Compound, Symmetry, Case, measured, Method, Remark, Calculated band gap [eV]
HfTi2C3, P-3m1, "(10-10) surface, 8.2 Å film", -, PBE, -, 0.00
(010)-oriented ZrGe₂SiO₈ surface, Cmmm, 9.6-Å-thick slab, -, HSE06@PBE, -, 3.84
(10-10)-oriented wurtzite InN surface, P6₃mc, 12.3-Å-thick slab, "bulk InN (wurtzite, P63mc): band gap = 0.7 eV (298 K, approximate)", HSE06, -, 0.88
(11-20)-oriented InGaZnO₄ surface, R3m, 5.0-Å-thick slab, "bulk InGaZnO4 (R-3m): band gap = 3.27 eV (powder, optical gap)", LDA, -, 1.09
(110)-oriented CoNiSi₄ surface, I4₁/amd, 3.8-Å-thick slab, -, PBE, -, 0.00
Bi₂S₃, R-3m, -, Bi2S3 (Pnma): band gap = 1.3 eV (298 K), LDA+SOC, doubtful: the gap is so narrow that the bands may be crossed or inverted, 0.08
Mg8TeS3Se4, R-3m, -, -, mBJ, -, 2.28
(11-20)-oriented TaPbS₂ surface, P6₃/mmc, 5.1-Å-thick slab, "bulk TaPbS2 (P63/mmc): band gap = 0 eV (a metal, no gap)", PBE, -, 0.00
(10-10)-oriented 2H-GaP surface, -, 13.4-Å-thick slab, "GaP (P63mc): band gap = 2.19 eV (nanostructure, film, 10 K, photoluminescence excitation)", PBE, -, 1.38
NaI, Fm-3m, -, "band gap = 5.9 eV (300 K, Tl-activated scintillator)", HSE06, -, 4.71
SnBiSbTe4, R3m, -, -, HSE06, -, 0.48
(11-20)-oriented GaAl₂AsSb₂ surface, P3m1, 4.3-Å-thick slab, -, HSE06@PBE, -, 2.10
(110)-oriented Na₂CdSi surface, F-43m, 7.4-Å-thick slab, -, PBEsol, -, 0.00
(10-10)-oriented NiAs-type VP surface, -, 5.3-Å-thick slab, -, r2SCAN, -, 0.00
(110)-oriented ZrSnS₄ surface, Imma, 10.2-Å-thick slab, -, LDA, -, 1.10
ScIn2Ga3N6, Cm, -, -, PBE, -, 1.00
hexagonal CdTe, P6₃mc, -, "CdTe (P63mc): band gap = 1.47 eV (film, UV-Vis absorption)", HSE06@PBE, -, 1.62
(10-10)-oriented wurtzite ZnS surface, P6₃mc, 13.3-Å-thick slab, "bulk ZnS (2H, P63mc): band gap = 3.91 eV (2 K, gap at Gamma)", PBEsol, -, 2.08
CsSrCl₃, Cm, -, -, HSE06, -, 6.46
Ga2SeS, P3m1, -, -, HSE06@PBE, -, 1.88
(010)-oriented Ga₂AlAs₃ surface, Imm2, 12.1-Å-thick slab, -, HSE06@PBE, -, 1.55
clausthalite (PbSe), -, "(110) face, 13.1-Å-thick slab", bulk PbSe (Fm-3m): band gap = 0.28 eV (direct), LAK, -, 1.40
Be₃ZnS₂Te₂, R3m, -, -, PBE, -, 1.66
(11-20)-oriented Al₂NP surface, R3m, 5.2-Å-thick slab, -, HSE06, -, 1.66